DFT-PBEsol run on trigonal NTaV (P3m1) finished: formation energy = -0.96 eV/atom
DFT-PBEsol run on cubic MgO (Fm-3m), at 1.5 GPa finished: lattice constant a = 4.203 Å, density = 3.605 g/cm³, mean distance to the nearest neighbour = 2.102 Å, shortest distance from Mg to its first shell of neighbours = 2.102 Å, longest distance from Mg to its first shell of neighbours = 2.102 Å, change in volume = -0.932 %; vs measured: MgO (periclase, cubic, Fm-3m) at ambient pressure: density = 3.6 g/cm³; MgO (rock salt, Fm-3m) at ambient pressure: a = 4.2 Å (powder XRD)